wurtzite SiC, biaxially strained by +1.6% in the (0001) plane, cell otherwise fixed | GFN1-xTB (tight binding) | E(ε) − E(0): 9.037 meV atom⁻¹ | average in-plane stress (tensile positive): 7.741 GPa
SrB6 [Pm-3m, cubic] | PET-OMAD-S (machine-learned potential) | compression modulus: 132 GPa
AlB2N3 [I-4m2, tetragonal], -0.8% isotropic strain within the (001) plane | PBEsol | G_VRH: 223.1 GPa | E_VRH: 541.5 GPa | C11: 704.0 GPa | C12: 42.71 GPa | C13: 177.8 GPa
antifluorite Mg2Sn [Fm-3m] | r2SCAN (remark: without LO-TO splitting) | ω_max(Γ): 225 cm⁻¹ [lab value: highest zone-centre phonon 221 cm⁻¹ (antifluorite, ceramic, 300 K, Raman spectroscopy)]